Computed values

compound, space group, theory, result, experimental value
NbO-type WN, -, r2SCAN meta-GGA, shear modulus 245 GPa; E-modulus 603 GPa, WN (phase not stated): Young's modulus 390 GPa (single crystal)
ZrGa2, Cmmm, r2SCAN meta-GGA, shear modulus 71 GPa; E-modulus 174 GPa, -
NaScS2, R-3m, r2SCAN meta-GGA, shear modulus 39 GPa; E-modulus 95 GPa, -
ZnBeS2, I-42d, r2SCAN meta-GGA, shear modulus 50 GPa; E-modulus 126 GPa, -
marcasite-type OsP2, Pnnm, r2SCAN meta-GGA, shear modulus 172 GPa; E-modulus 410 GPa, -
ringwoodite (Mg2SiO4), -, r2SCAN meta-GGA, shear modulus 129 GPa; E-modulus 316 GPa, "shear modulus 119 GPa (ringwoodite); Mg2SiO4 (Pnma): Young's modulus 198 GPa (296 K, from the bulk modulus and Poisson's ratio measured by Chung)"
Tb3CuSnS7, P6_3, r2SCAN meta-GGA, shear modulus 31 GPa; E-modulus 80 GPa, -
PrBS3, Pna2_1, r2SCAN meta-GGA, shear modulus 26 GPa; E-modulus 67 GPa, -
RhOF, P2_1/c, r2SCAN meta-GGA, shear modulus 60 GPa; E-modulus 161 GPa, -
Zr2GaAl2Sn, Pmma, r2SCAN meta-GGA, shear modulus 62 GPa; E-modulus 155 GPa, -
KSiHS, P2_1/m, r²SCAN+rVV10, shear modulus 10.8 GPa; E-modulus 28.6 GPa, -
TaMnFeSi, F-43m, r2SCAN meta-GGA, shear modulus 155 GPa; E-modulus 390 GPa, -
Ni2Ga3, P-3m1, r2SCAN meta-GGA, shear modulus 77 GPa; E-modulus 196 GPa, -
CoAl3O6, Pc, r2SCAN meta-GGA, shear modulus 166 GPa; E-modulus 410 GPa, -
SrTaAsS, P63mc, r2SCAN meta-GGA, shear modulus 59 GPa; E-modulus 147 GPa, -
Zr12P13Se11, Pmm2, r²SCAN+rVV10, shear modulus 56 GPa; E-modulus 145 GPa, -
ZrNF, P2_1/c, r2SCAN meta-GGA, shear modulus 66 GPa; E-modulus 173 GPa, -
Ba2YVO6, Fm-3m, r2SCAN meta-GGA, shear modulus 84 GPa; E-modulus 214 GPa, -
BaTm2NiO5, P4/mbm, r2SCAN meta-GGA, shear modulus 89 GPa, -
rutile GeO2, P42/mnm, r²SCAN+rVV10, shear modulus 150 GPa; E-modulus 376 GPa, "shear modulus 150 GPa (tetragonal, isotropic average), Young's modulus 378 GPa (tetragonal, isotropic average)"
rhombohedral CaUO4, -, r2SCAN meta-GGA, shear modulus 67 GPa; E-modulus 175 GPa, -
PaOs3B, Pm-3m, r2SCAN meta-GGA, shear modulus 145 GPa; E-modulus 373 GPa, -
Sr3Sn2O7, I4/mmm, r2SCAN meta-GGA, shear modulus 82 GPa; E-modulus 206 GPa, -
BPSe2S2, C2, r²SCAN+rVV10, shear modulus 28 GPa; E-modulus 68 GPa, -